How well do first-principles methods describe UPTe (I4/mmm)?

Lattice constant a
- calculated, DFT-PBEsol: 4.014 Å
- lab: 4.1 Å (powder, X-ray diffraction)

Lattice constant c
- calculated, DFT-PBEsol: 16.5 Å
- lab: 17.026 Å (powder, X-ray diffraction)

Volume
- calculated, SevenNet-l3i5 (machine-learned potential): 23.43 Å³/atom
- calculated, DFT-r2SCAN: 24.43 Å³/atom
- calculated, PET-OMat-S (machine-learned potential): 23.27 Å³/atom
- calculated, DFT (LDA): 21.73 Å³/atom
- calculated, DFT-PBE: 23.61 Å³/atom
- calculated, r²SCAN+rVV10: 24.01 Å³/atom
- calculated, DFT-PBEsol: 22.15 Å³/atom
- lab: 23.85 Å³/atom (diffraction)